Computed values

With rMS-RPBEl, we obtain for Mg₅S₃Se₂ (I-4m2) an atomic volume of 25 Å³ per atom.
Calculations on AsLaRu₂Si (I4mm) (-0.5% biaxial strain parallel to (001)) with HISS yield an atomic volume of 18 Å³ per atom.
With optB88-vdW, we obtain for Cd₄SSe₂Te (Cm) a calculated VBM–CBM gap of 0.4 eV.
With DFT (PBEsol), we obtain for HfO₃Pb (R-3) (remark: without LO-TO splitting) an ω_max(Γ) of 647 1/cm.
Calculations on N3SO2F (Cc) (at 0.5 GPa) with HSE06+D3(BJ) yield an atomic volume of 14 Å³ per atom.
Calculations on Cu₂Sr (I4₁/amd) with PET-MAD-S 1.6 (machine-learned potential) yield an isotropic shear modulus μ (Hill approximation) of 23.61 GPa, a Young's modulus (Voigt–Reuss–Hill average) of 62.02 GPa, a single-crystal elastic constant C11 of 82.79 GPa, a single-crystal elastic constant C12 of 35.04 GPa, a single-crystal elastic constant C13 of 42.95 GPa and a single-crystal elastic constant C33 of 94.31 GPa.
Calculations on AgMg₄Sc (P4/mmm) with MACE-MPA-0 (machine-learned potential) yield a formation energy of -0.1 eV per atom.
Calculations on HfV₂ (I4/mmm) with r2SCAN meta-GGA yield a mass per unit volume of 9.540 g/cc, a mean distance to the closest neighbouring atom of 2.644 angstrom, a length of lattice vector a of 3.168 angstrom, a unit-cell edge length c of 9.722 angstrom and a mean Hf-site bond distance (CN = 14) of 2.999 angstrom. In experiments on HfV2 (Laves C15, Fd-3m), the density is 9.3 g/cm³.
Calculations on Al₃As₂B₂P₃ (R3m) with DFT (PBEsol) yield an atomic volume of 18 Å³ per atom.
Calculations on CdSnS2 (C2/m) (+1.2% biaxial strain in the (001) plane) with HSE06 hybrid DFT yield a calculated VBM–CBM gap of 0.3 eV.
With r2SCAN meta-GGA, we obtain for CdSb₄TeTl₄ (R3m) (at the lattice parameters of CdTl₄Sb₄Se) (remark: without LO-TO splitting) an ω_max(Γ) of 164 1/cm.
Calculations on Hf₃SSe₂Te₃ (P1) with r²SCAN+D3(BJ)+SOC (remark: doubtful: it includes the strain energy of another functional's geometry) yield an energy relative to the composition-weighted average of Hf₃SSe₅ and Hf₃STe₅ in their R3 forms of 7.099 meV per atom.
With TASK, we obtain for GaIn₃Sb₄ (R-3m) a density of states N(E) averaged over approximately EF ± 0.2 eV of 0.546 states/eV per atom.
With HISS+SOC, we obtain for C₂F₂O₆Rb₅Tl (Pm) a calculated minimum direct band gap of 5.956 eV.
With DFT (PBEsol), we obtain for Be₄CN₈Si₃ (C2) a static εr of 9.
With MACE-MPA-0 (machine-learned potential), we obtain for Sr2Ta2O7 (C2/m) a bulk modulus B of 75 GPa.
Calculations on SiTa₂ (P6₃/mmc) with r2SCAN meta-GGA yield a formation energy of -0.2 eV per atom. As measured, SiTa2 (I4/mcm) has a formation enthalpy of -127 kJ/mol (298 K).
With DFT (PBEsol), we obtain for AgBaGaPd (R3m) (remark: without LO-TO splitting) an ω_max(Γ) of 184 1/cm.
With PET-MAD-S 1.6 (machine-learned potential), we obtain for BiNbSi (P4/nmm) (remark: without LO-TO splitting) an ω_max(Γ) of 333 1/cm.
With PET-MAD-S 1.6 (machine-learned potential), we obtain for HgMgSe₃Zn (P3m1) a formation energy of -0.8 eV per atom.
Calculations on HfInLiPt (F-43m) with HSE06 hybrid DFT yield a calculated minimum direct band gap of 2.314 eV, a reciprocal of the direction-averaged inverse hole effective mass of 0.509 m0, an isotropic shear modulus μ (Hill approximation) of 78.75 GPa, a Young's modulus (Voigt–Reuss–Hill average) of 198.9 GPa, a single-crystal elastic constant C11 of 203.2 GPa and a single-crystal elastic constant C12 of 108.4 GPa.
Calculations on NbPt₂Ta (C2/m) (+2.4% biaxial strain parallel to (001)) with HSE06 hybrid DFT (remark: without LO-TO splitting) yield an ω_max(Γ) of 217 1/cm.
With HISS, we obtain for AsIn (P6₃/mmc) an atomic volume of 23 Å³ per atom. Experiment gives AsIn (F-43m) a volume of 27.79 Å³/atom (diffraction).
Calculations on CsSiO6I (P312) with r2SCAN meta-GGA yield an effective mass of electrons of 0.68 m0.